## calcium iodide [P63mc]
DFT-LDA results
volume: 37.2 A^3/atom

## B2 CoHf [Pm-3m]
MACE-MPA-0 (machine-learned potential) results
remark: not the ground state
K0: 145 GPa

## PtNi3 [C2/m], +1% uniaxial strain along [001], other dimensions held
GGA-PBE results
net magnetization: 0.60 μB/atom
experiment: unstrained Ni0.75Pt0.25 (alloy): saturation moment per atom 0.44 μB

## CeOTe [P3m1], (11-20) in-plane biaxial strain of -1.6%
GGA-PBE results
volume: 24.9 A^3/atom

## ZnPb3S2Se2 [I4/mmm]
PET-OMAD-S (machine-learned potential) results
polycrystalline shear modulus in the Voigt-Reuss-Hill approximation: 22.07 GPa
Young's modulus (Voigt–Reuss–Hill average): 58.26 GPa
C11: 121.2 GPa
C12: 15.99 GPa
C13: 23.18 GPa
C33: 118.9 GPa

## h-BN [P63/mmc], +1.5% biaxial strain in the (0001) plane
HSE06@PBE results
theoretical electronic band gap: 4.65 eV
experiment: unstrained BN (hexagonal, P63/mmc): band gap 6.4 eV (approximate)

## TiZrBa2O6 [P4/mmm], at p = 4 GPa
GGA-PBEsol results
volume: 13.4 A^3/atom

## face-centered cubic copper
PET-OMat-S (machine-learned potential) results
volume: 11.8 A^3/atom
experiment: volume 11.60 Å³/atom (diffraction)

## Sc2SeTe2, sheet, -1.2% uniaxial strain in its plane, at right angles to a shortest lattice vector
GGA-PBE results
remark: doubtful
electron affinity (EA): 4.70 eV

## SnGe7S8 [Cm]
PBE0@PBE results
theoretical smallest valence-to-conduction band gap at the same k-point: 2.647 eV

## Fe4MnTa [P-6m2]
MACE-MPA-0 (machine-learned potential) results
ΔEf: -0.09 eV atom⁻¹

## sodium fluoride [Fm-3m], with the lattice vectors of AgF
PET-MAD-S 1.6 (machine-learned potential) results
remark: without LO-TO splitting
highest optical phonon frequency at Γ: 149 cm-1
experiment: unstrained NaF (Fm-3m): highest zone-centre phonon 250.5 cm⁻¹